Calculated properties

At the CHGNet 0.3.0 (machine-learned potential) level, SnNiPF [P4/mmm] shows a volume of 17.0 Å³/atom.

According to GGA-PBEsol, calcium disilicide [I4/mmm] has a volume of 19.4 Å³/atom. As measured, CaSi2 (P-3m1) has a volume of 22.25 Å³/atom (diffraction).

According to r²SCAN, the Ir-Cu-Al compound IrCu6Al [R-3m] (under biaxial strain of -3% in the (0001) plane) has a volume of 11.8 Å³/atom.

According to rev-vdW-DF2, magnesium tin oxide (MgSn2O3) [P4/nmm] has a volume of 17.6 Å³/atom.

According to SevenNet-l3i5 (machine-learned potential), cubic lead hafnate [Pm-3m] (input space group Pmmm, No. 47) has a volume of 14.4 Å³/atom. As measured, PbHfO3 (Pbam) has a volume of 14.10 Å³/atom (100 K, diffraction).

At the LDA level, Ga2NP [P-3m1] shows a volume of 12.7 Å³/atom.

At the GGA-PBEsol level, gallium aluminum oxide (GaAlO3) [R3c] (-1.5% [0001] uniaxial strain) shows a volume of 9.0 Å³/atom.

According to PET-OMat-S (machine-learned potential), europium strontium vanadium oxide (EuSrVO4) [I4mm] (+2% [100] uniaxial strain) has a volume of 13.7 Å³/atom.

According to GGA-PBEsol, nickel [I4/mmm] has a volume of 10.5 Å³/atom. In the lab, Ni (Fm-3m) shows a volume of 10.94 Å³/atom (diffraction).

According to PET-OMat-S (machine-learned potential), Ni3Al [Fm-3m] has a volume of 11.3 Å³/atom.

According to r²SCAN, matlockite-type BaClF (at a pressure of 0.5 GPa) has a volume of 23.1 Å³/atom. Measurements on BaClF (P4/nmm) at ambient pressure find a volume of 23.56 Å³/atom (diffraction).

At the MACE-MPA-0 (machine-learned potential) level, ordered NiGe0.25Si0.75 [R3] (under biaxial strain of -3% in the (0001) plane) shows a volume of 11.4 Å³/atom.